First-principles data

Within rev-vdW-DF2, WMoTe4 [P-6m2] is found to have a shear modulus (Hill average) of 32.14 GPa, a Young's modulus (Hill average) of 76.18 GPa, an elastic constant C11 of 129.8 GPa, an elastic constant C12 of 28.42 GPa and an elastic constant C13 of 11.90 GPa. CoNbSe4 [No. 187] was studied in LDA, where its density of states within about 0.2 eV of the Fermi level equals 0.760 states/eV per atom. Within r²SCAN, TlAlF4 [No. 140] is found to have a calculated smallest direct gap of 4.711 eV. Sn3GeSi2N8 [No. 6] was studied in HSE06@PBE, where its calculated smallest direct gap equals 2.468 eV. Within WC, LiPt2In3 [R3m] is found to have a density of states within about 0.2 eV of the Fermi level of 0.410 states/eV per atom. Within PET-OMat-S (machine-learned potential), NiFe2 [Fm-3m] is found to have a bulk modulus of 121 GPa. Experimentally, NiFe2 (alloy, Fm-3m) has a bulk modulus of 101.6 GPa (298 K, adiabatic). half-Heusler ZrCoSb [No. 216] was studied in SevenNet-0 (machine-learned potential), where its energy of formation equals -0.67 eV per atom. Within PBEsol, Ta2NbW2C5 [R-3m] (-1.5% biaxial strain in the (0001) plane) is found to have a lattice constant a of 3.067 Å, a lattice constant c of 38.65 Å, a density of 13.96 g/cm³, a mean distance to the nearest neighbour of 2.177 Å, a shortest distance from C to its first shell of neighbours of 2.151 Å and a longest distance from C to its first shell of neighbours of 2.214 Å. ordered Hf0.25Zr0.75O2 [No. 15] was studied in PBE, where its mean electron mass equals 0.85 electron masses. C15 ScNi2 was studied in PET-OMat-S (machine-learned potential), where its shear modulus (Hill average) equals 64.89 GPa, its Young's modulus (Hill average) equals 169.1 GPa, its elastic constant C11 equals 207.9 GPa, its elastic constant C12 equals 110.6 GPa, its elastic constant C44 equals 78.71 GPa and its Poisson's ratio (Hill average) equals 0.303. Within PBE, Mn2PdZn [P4/mmm] (remark: not the ground state) is found to have a volume of 14.7 Å³ per atom. Within PBE, GeSi2O6 [C222] is found to have a mean electron mass of 0.54 electron masses. Within PBEsol, ordered In0.6Al0.4P [No. 119] (+2% biaxial strain parallel to (001)) is found to have a lattice constant a of 4.119 Å, a lattice constant c of 27.91 Å, a density of 3.880 g/cm³, a mean distance to the nearest neighbour of 2.474 Å, a shortest distance from P to its first shell of neighbours of 2.408 Å and a longest distance from P to its first shell of neighbours of 2.547 Å. Within vdW-DF-C09, Mo3ReS8 [Pmm2] is found to have an energy of formation of -1.11 eV per atom. Within PET-MAD-S 1.6 (machine-learned potential), Y3AlP4 [No. 221] is found to have a longitudinal speed of sound in a polycrystal of 6.095 km/s, a transverse speed of sound in a polycrystal of 3.549 km/s and an elastic Debye temperature of 418.8 K. Within PBEsol, ordered Sn0.2Si0.8C [No. 82] is found to have a lattice constant a of 7.089 Å, a lattice constant c of 4.499 Å, a density of 4.276 g/cm³ and a mean distance to the nearest neighbour of 1.916 Å.